Within r2SCAN+SOC, MnRh2Al3 [P4/mmm] (+2% biaxial strain in the (110) plane) is found to have a net magnetization of 0.5 μB per atom.
CoRh$_{3}$Ca$_{2}$ [R$\bar{3}$m] was studied in optB88-vdW, where its net magnetization equals 0.3 μB per atom.
Within r2SCAN+D3(BJ), VSTe [P3m1] is found to have a net magnetization of 0.5 μB per atom.
Rh2Ni3 [Immm] (-0.5% biaxial strain in the (100) plane) was studied in optB88-vdW, where its net magnetization equals 0.4 μB per atom.
Experiment gives Co0.6Ni0.4 (alloy, Fm-3m) a saturation moment per atom of 1.33 μB. Co$_{3}$Ni$_{2}$ [R$\bar{3}$m] was studied in DFT (PBEsol), where its net magnetization equals 1.2 μB per atom.
Measurements on unstrained Fe2MnSi (Fm-3m) find a saturation moment per atom of 0.4625 μB (2 K, spontaneous magnetization). Within DFT-LDA, Heusler Fe$_{2}$MnSi (under +3.6% shear between [110] and [001]) is found to have a net magnetization of 0.8 μB per atom.
Within optB88-vdW, Co3CuAl2 [P4mm] is found to have a net magnetization of 0.4 μB per atom.
Within vdW-DF2, RuPbTeO$_{6}$ [P312] (under 2.5 GPa) is found to have a net magnetization of 0.2 μB per atom.